Computed values

Compound  Space group  Theory  Minimum vertical gap Eg,dir in qsGW [eV]  expt.
wurtzite GaSb  P63mc  QSGW  0.98  GaSb (P63mc): band gap = 0.84 eV (nanostructure, monochromated valence EELS onset)
AgF3  C2/c  QSGW  3.88  -
In₂CdGeN₄  I4̄2m  QSGW  1.83  -
SbO₅P  C2/c  QSGW  7.49  -
MgSiSeS₂  Cmc2₁  QSGW  4.48  -
TeSe2  C2  QSGW  1.44  -
wurtzite-derived MoZn₃N₄  -  QSGW  4.10  -
GaBiS₃  Pm  QSGW  3.34  -
La4O4Se3  Amm2  QSGW  3.24  band gap = 1.9 eV (powder, diffuse reflectance)
K₃TeF  Pm3̄m  QSGW  5.34  -
silver gallium ditelluride  I4̄2d  QSGW  1.64  band gap = 1.32 eV (chalcopyrite, 298 K, direct)
BeNaN  Cmce  QSGW  4.44  -